We ran BEEF-vdW on HfSe6Sn2 in R-3, No. 148 (+3.6% uniaxial deformation along [11-20]) and found that its calculated direct band gap is 0.411 eV. When Cd4Se5Sn in I-4, No. 82 (biaxially strained by +3% in the (001) plane) is calculated with HSE06 hybrid DFT, the calculated direct band gap is 2.091 eV. We ran DFT (PBEsol) on GeO4Si in P1, No. 1 (biaxially strained by -0.5% in the (100) plane) and found that its calculated direct band gap is 4.329 eV. When O5Ta2 in C2/m, No. 12 (biaxially strained by +1% in the (100) plane) is calculated with r²SCAN+D3(BJ)-ATM+SOC, the calculated direct band gap is 3.729 eV. Experiment gives unstrained O5Ta2 (Amm2) a band gap of 4.0 eV (powder, diffuse reflectance). We ran PBE0 on NaRhS2 in P-3m1, No. 164 (+1% uniaxial deformation along [11-20]) and found that its calculated direct band gap is 2.950 eV. We ran rVV10 on PtSSe in C2/m, No. 12 and found that its calculated direct band gap is 0.717 eV. We ran HSE06+D3(BJ) on Cl4NaNbO in C2, No. 5 and found that its calculated direct band gap is 3.697 eV. We ran HSE06 hybrid DFT on Cd2SeTe in Pmc21 and found that its calculated direct band gap is 1.526 eV.